As measured, Sb2O3 (Pccn) has a highest zone-centre phonon of 683.3 cm⁻¹ (powder, Raman). DFT (PBEsol) predicts that Sb2O3 in P-421c (remark: without LO-TO splitting) has a highest Γ-point phonon frequency of 650 cm⁻¹. hybrid DFT (HSE06) predicts that V5Ru in Cmmm (remark: without LO-TO splitting) has a highest Γ-point phonon frequency of 319 cm⁻¹. B3LYP predicts that WO3 in P-421m (+1.5% biaxial strain in the (001) plane, other dimensions held) (remark: without LO-TO splitting) has a highest Γ-point phonon frequency of 1025 cm⁻¹. PET-MAD-S 1.6 (machine-learned potential) gives CsSrInBr6 in P312 (remark: without LO-TO splitting) a highest Γ-point phonon frequency of 181 cm⁻¹.